DFT results

La2NiO6Pt (space group P21/c) by r²SCAN → computed VBM–CBM gap 1.82 eV
O9SrZr4 (space group P4/n) by HSE06 → computed VBM–CBM gap 5.18 eV
Al2Cu15La2 (space group R-3m) by r²SCAN → computed VBM–CBM gap 0.00 eV
NiSnZr half-Heusler by HSE06 → computed VBM–CBM gap 0.58 eV [experiment: band gap = 0.5 eV (half-Heusler, single crystal, angle-resolved photoemission spectroscopy)]
ordered CuGaTe0.5S1.5 (space group C2) by HSE06 → computed VBM–CBM gap 1.77 eV
InSbSe (space group Pnma) by HSE06 → computed VBM–CBM gap 1.18 eV
AgAlO2 (space group P63/mmc) by HSE06 → computed VBM–CBM gap 2.84 eV [experiment: AgAlO2 (Pna21): optical gap = 2.8 eV (give or take 0.1, at an unstated temperature, by diffuse reflectance, on a powder)]
Cu2CdSiSe4 (space group I-42m) by r2SCANh → computed VBM–CBM gap 1.44 eV
Zn4O3S (space group I-42m) by an optimally tuned hybrid with spin-orbit coupling → computed VBM–CBM gap 3.22 eV
La4O24Te3Ti5 (space group P1) by r2SCANh → computed VBM–CBM gap 3.13 eV
Mg4Mo2O9 (space group P-3c1) by HSE06 → computed VBM–CBM gap 1.47 eV
Ba3Cr2O8 (space group R-3m) by r²SCAN → computed VBM–CBM gap 0.17 eV
CCeCr2Si2 (space group P4/mmm) by r²SCAN → computed VBM–CBM gap 0.00 eV
GaS (space group R3m) by HSE06+D3 → computed VBM–CBM gap 2.18 eV [experiment: GaS (3-layer polytype, R3m): band gap = 2.53 eV (nanostructure, optical)]
AsS2Sb2 (space group C2/m) by HSE06 → computed VBM–CBM gap 0.64 eV
monoclinic La2O5Si by HSE06 → computed VBM–CBM gap 6.23 eV [experiment: optical gap = 4.94 eV (undoped, indirect Tauc plot, diffuse reflectance)]